DFT results

beta-Si3N4, point defect S_N (site 2 of 2), 1 in 24 by PBEsol (remark: doubtful: it includes the strain energy of another functional's geometry) -> substitution energy E_sub 5.53 eV
InGaZnO4(11-20) (R3m, No. 160), 5.0 Å film by r2SCAN -> surface energy γ 1.35 J m-2
thortveitite-type In2Ge2O7(1 1 0), 5.3 Å film by MACE-MPA-0 (machine-learned potential) -> surface energy γ 0.79 J m-2
PdNiSi2(1 0 0) (Pmn21, No. 31), 5.1 Å film by PBEsol -> mean distance to the closest neighbouring atom 2.277 Å, film thickness t from the outermost nuclear positions 3.401 Å, minimum nearest-neighbour distance 2.221 Å
Na2SrGeS4 (I-42m, No. 121) by r2SCAN -> volume 24.1 A^3/atom [observed: Na2SrGeS4 (R3c): volume = 23.15 Å³/atom (296 K, diffraction)]
MnZrO3 (R-3, No. 148), point defect H_i^{0}, 40-atom cell by optB86b-vdW -> total spin magnetic moment of the cell 1 Bohr magnetons, largest on-site spin moment 4.381 Bohr magnetons
Ge3SiO8 (C2), Bi substituting for Ge (site 2 of 2), 16.7% Bi by SCAN -> total spin magnetic moment of the cell 1 Bohr magnetons, largest on-site spin moment 0.288 Bohr magnetons
3R-MoS2 (R3m), sheet, 1 layer by LDA -> formation energy per atom -1.07 eV per atom
Ge3C (P-6m2) by PBEsol (remark: without LO-TO splitting) -> highest-frequency Γ mode without LO–TO splitting 809 cm-1
anti-CdCl2-type Cs2O (R-3m), (11-20) surface, 10.3 Å film by LDA -> valence band maximum below the vacuum level 2.57 eV
BeMg2S2Se (P3m1), neutral Be vacancy, 24-atom cell, from the pure elements by r2SCAN -> ΔEf 4.02 eV
AlScGaN3 (I4mm), (110) surface, 4.3 Å film by PET-OMat-S (machine-learned potential) -> surface energy γ 0.87 J m-2
SrBi2O6(11-20) (P-31m, No. 162), 11.1 Å film by r2SCAN -> E_vac − E_CBM 5.94 eV
Cr2O5 (Pmmn, No. 59), atomically thin sheet, 2 layers by rev-vdW-DF2 (remark: doubtful) -> E_vac − E_CBM 6.18 eV
H2FeO2, point defect Co_Fe in a sheet, 1 in 7 by r2SCAN (remark: doubtful: two programs disagree under PBEsol) -> workfunction 1.33 eV
InTeI (P21/c, No. 14), atomically thin sheet, 2 layers by revPBE+D3(BJ) -> valence band maximum below the vacuum level 5.77 eV